We ran GFN1-xTB (tight binding) on NbWSe4 (P-6m2) and found that its average volume per atom is 18.3 Å3/atom.
We ran PBEsol on BaSrW₂O₆ (P4/mmm) and found that its average volume per atom is 12.8 Å3/atom.
When Pb2GeSn (P3m1) is calculated with r2SCAN, the average volume per atom is 35.1 Å3/atom.
When NbVW₂Ge₄Si₄ (Pmma) ((2+2) SL) is calculated with PET-OMat-S (machine-learned potential), the average volume per atom is 14.7 Å3/atom.
We ran r2SCAN on MgGeAsP (P-4) ((2+2) SL) and found that its average volume per atom is 23.3 Å3/atom.
We ran PET-MAD-S 1.6 (machine-learned potential) on AlGaNP (Pc) ((2+2) SL) and found that its average volume per atom is 15.2 Å3/atom.
We ran PBE+D3(BJ) on NbWSe₂S₂ (P3m1) ((4+4) SL) and found that its average volume per atom is 19.1 Å3/atom.
When FeCoB2 (Pmma) (1 + 1 superlattice) is calculated with PET-OMat-S (machine-learned potential), the average volume per atom is 7.9 Å3/atom.
When rhombohedral bismuth is calculated with PBE, the average volume per atom is 36.9 Å3/atom. As measured, Bi (R-3m) has a volume of 35.38 Å³/atom (diffraction).
We ran MACE-MPA-0 (machine-learned potential) on Ti₄Al₂CN (P-3m1) ((1+1) SL) and found that its average volume per atom is 13.5 Å3/atom.
When HfTiZr₂N₄ (P-6m2) ((1+1) SL) is calculated with PBEsol, the average volume per atom is 11.1 Å3/atom.
When ordered Al₀.₅Ga₀.₅N (P-4m2) ((4+4) SL) is calculated with PET-OMAD-S (machine-learned potential), the average volume per atom is 10.9 Å3/atom.
When TaNbCN (Pmm2) ((1+1) SL) is calculated with r2SCAN, the average volume per atom is 11.2 Å3/atom.
We ran PET-OMat-S (machine-learned potential) on Mn2Co2SbAs (P-4m2) (1 + 1 superlattice) and found that its average volume per atom is 15.2 Å3/atom.
When marcasite FeS2 (Pnnm) is calculated with PBE, the average volume per atom is 13.7 Å3/atom. In the lab, it shows a volume of 13.61 Å³/atom (diffraction).
When Mg₂TlInH₆ (P4/mmm) ((1+1) SL) is calculated with PBE, the average volume per atom is 13.0 Å3/atom.